First-principles data

Crystal  Symmetry  Case  measured  Functional  Remark  Result
IrSi (iridium monosilicide)  Pnma  (001) surface, MnP-type structure, axes b < a < c, 18.8 Å slab, with a stepped cut in a cell of 5.54 × 6.50 Å  IrSi (Pnma): work function 5.08 eV (photoemission in UHV)  r²SCAN  r2SCAN probably overstates the clean faces' magnetism  work function 4.74 eV
FePt  P4/mmm  (001) surface, L10 structure, 18.6 Å slab, relaxed in the 1×1 cell, cut between atomic planes 1.86 Å apart, with Fe outermost on one side and Pt on the other  -  PBEsol  -  work function (on the side cut with Fe outermost) 4.56 eV; work function (on the side cut with Pt outermost) 5.27 eV